crystal & space group & case & method & remark & result & lab value \\
\hline
TiNbN$_{2}$ & P4/mmm, #123 & - & AM05 & doubtful: it includes the strain energy of another functional's geometry & relative energy vs. the P2/m polymorph 22.32 meV atom⁻¹ & - \\
HfVCSi & R3m, #160 & - & SevenNet-l3i5 (machine-learned potential) & doubtful: it relaxed to a cell whose proportions differ from the given one's by over 8% & Hill-averaged shear modulus G$_{H}$ 74.27 GPa; aggregate Young's modulus Y (VRH) 198.2 GPa; elastic tensor component C$_{11}$ 291.9 GPa; elastic tensor component C$_{12}$ 144.3 GPa; elastic tensor component C$_{13}$ 152.5 GPa; elastic tensor component C$_{33}$ 312.8 GPa & - \\
ordered InTe$_{0.25}$Se$_{0.5}$S$_{0.25}$ & P3m1, #156 & -3.6% uniaxial strain along [1-100], other dimensions held & PBE+D3(BJ) & - & average distance from each atom to its closest neighbor 2.655 Å; d$_{min}$(S–first shell) 2.553 Å; maximum first-shell S–neighbour separation r$_{max}$ 2.573 Å & - \\
Nb$_{3}$Se$_{4}$ & - & nanosheet, on the lattice of Bi3Se4 & DFT-PBEsol & - & theoretical E$_{gap}$ 0.0 eV & - \\
NiAs-type chromium(II) telluride & - & - & DFT (LDA) & - & density of electronic states g(E) within roughly 0.2 eV on either side of the Fermi level 0.680 states/eV per atom; spin polarisation of the electronic states near the Fermi level 38.39 %; largest single-site spin moment (m$_{max}$) 3.720 Bohr magnetons & ordered moment 2.45 μB (NiAs type, for Cr) \\
Hf$_{3}$CoRu$_{2}$B$_{3}$ & Amm2, #38 & -1% biaxial strain in the (100) plane & DFT-PBEsol & - & density of electronic states g(E) within roughly 0.2 eV on either side of the Fermi level 0.295 states/eV per atom; elastic strain energy 3.839 meV atom⁻¹; average in-plane stress (σ$_{xx}$ + σ$_{yy}$)/2 (tensile > 0) -4.640 GPa & - \\
ZrNbSi$_{2}$ & Pmmm, #47 & - & DFT-PBEsol & - & volume per atom 16 A^3/atom & - \\
HfRu$_{2}$MoO$_{8}$ & P2/m, #10 & - & DFT (LDA) & - & density of electronic states g(E) within roughly 0.4 eV on either side of the Fermi level 0.709 states/eV per atom & - \\
Cd$_{2}$ZnSTe$_{2}$ & P3m1, #156 & - & DFT-PBE & - & volume per atom 31 A^3/atom & - \\
ordered PtS$_{0.75}$Se$_{1.25}$ & P3m1, #156 & - & PBE+D3(BJ) & - & volume per atom 19 A^3/atom & - \\
Y$_{3}$Ag$_{4}$ & R$\bar{3}$, #148 & - & DFT-PBEsol & - & volume per atom 22 A^3/atom & - \\
PtHgO$_{2}$ & P2$_{1}$/c, #14 & +2% uniaxial strain along [010] & DFT-PBEsol & - & elastic strain energy 0.606 meV atom⁻¹; σ$_{uniaxial}$ (tensile > 0) 0.732 GPa & - \\
Hf$_{2}$ZrSnS$_{8}$ & I$\bar{4}$2m, #121 & - & DFT-r2SCAN & - & volume per atom 21 A^3/atom & - \\
Cd$_{2}$LaTaN$_{4}$ & I$\bar{4}$m2, #119 & at 6 GPa & DFT-PBEsol & - & theoretical E$_{gap}$ 0.0 eV & - \\
thortveitite-type indium pyrosilicate & - & at 6 GPa & rSCAN & - & m$_{e}$* 0.39 m0 & - \\
TiWO$_{5}$ & Pm, #6 & -2% biaxial strain in the (001) plane & DFT-PBEsol & doubtful: two programs disagree under PBEsol & elastic strain energy 13.30 meV atom⁻¹ & - \\
Ca3PCl3 & Pm-3m & - & PBEsol+D3(BJ) & - & average high-frequency dielectric constant 4.496; directionally averaged long-wavelength refractive index 2.120; birefringence Δn (n$_{e}$ − n$_{o}$) 0.000 & - \\
ordered Sn$_{0.5}$Ge$_{0.5}$ & P3m1, #156 & +1% biaxial strain in the (0001) plane & rSCAN & - & theoretical E$_{gap}$ 0.0 eV & - \\
hcp Pd & P63/mmc & - & DFT-PBEsol & without LO-TO splitting & highest-frequency Γ mode without LO–TO splitting 227 cm-1 & - \\
calcite-type nickelous carbonate & - & - & mBJ & - & largest single-site spin moment (m$_{max}$) 1.822 Bohr magnetons & ordered moment 1.9 μB (for Ni, at 4.5 K, by neutron diffraction, on a powder) \\
CuAsCl$_{4}$ & C2/m, #12 & - & DFT-PBE & doubtful: it includes the strain energy of another functional's geometry & ΔE$_{f}$ -0.5 eV atom⁻¹ & - \\
rock-salt GeSe & Fm-3m & - & DFT-r2SCAN & - & Hill-averaged shear modulus G$_{H}$ 48.93 GPa; aggregate Young's modulus Y (VRH) 116.5 GPa; elastic tensor component C$_{11}$ 174.5 GPa; elastic tensor component C$_{12}$ 6.97 GPa; elastic tensor component C$_{44}$ 33.62 GPa; Poisson's ratio (Hill) 0.191 & - \\
ordered Cd$_{0.5}$Zn$_{0.5}$Te & P3m1, #156 & - & DFT-PBEsol & - & Hill-averaged shear modulus G$_{H}$ 17.54 GPa; aggregate Young's modulus Y (VRH) 46.52 GPa; elastic tensor component C$_{11}$ 67.46 GPa; elastic tensor component C$_{12}$ 33.90 GPa; elastic tensor component C$_{13}$ 28.31 GPa & - \\
ordered Hf$_{0.5}$Zr$_{0.5}$S$_{1.5}$Se$_{0.5}$ & P3m1, #156 & - & r2SCAN+rVV10 & - & theoretical minimum direct energy gap 1.565 eV & - \\
ordered Mg$_{0.5}$Hg$_{0.5}$O & P3m1, #156 & - & DFT-PBEsol & - & elastic tensor component C$_{11}$ 120.0 GPa; elastic tensor component C$_{12}$ 91.98 GPa; elastic tensor component C$_{13}$ 94.23 GPa; elastic tensor component C$_{33}$ 220.2 GPa; elastic tensor component C$_{44}$ -0.56 GPa & - \\
HfSi$_{3}$C$_{2}$Ge$_{2}$ & P3m1, #156 & - & DFT-PBE & doubtful: it includes the strain energy of another functional's geometry & ΔE$_{f}$ 0.1 eV atom⁻¹ & - \\
LaLuAl$_{2}$O$_{6}$ & R32, #155 & +3% biaxial strain in the (0001) plane & PBE+D3(BJ) & - & harmonic average of the effective mass of holes over crystal directions 0.916 m0 & - \\
MnVBi$_{2}$ & P$\bar{3}$m1, #164 & - & SevenNet-0 (machine-learned potential) & - & elastic tensor component C$_{44}$ 32.27 GPa; Poisson's ratio (Hill) 0.337; longitudinal wave speed c$_{L}$ in a polycrystal 2.961 km/s; polycrystalline transverse sound velocity 1.467 km/s; Debye temperature (elastic) 172.3 K & - \\
Al3AsSb2 & P3m1 & - & BLYP+D3 & - & harmonic average of the effective mass of holes over crystal directions 0.223 m0 & - \\
ordered Sn$_{0.75}$Si$_{0.25}$C & P$\bar{4}$3m, #215 & +1% biaxial strain in the (001) plane & RPBE & - & volume per atom 15 A^3/atom & - \\
Rh$_{3}$Co$_{7}$ & P3m1, #156 & +2% biaxial strain in the (0001) plane, other dimensions held & DFT-PBEsol & doubtful & elastic strain energy 16.30 meV atom⁻¹ & - \\
NiMo$_{2}$ & I4/mmm, #139 & - & PET-OMat-S (machine-learned potential) & - & lowest optical phonon frequency at Γ (imaginary shown as negative) 125.2 cm-1 & - \\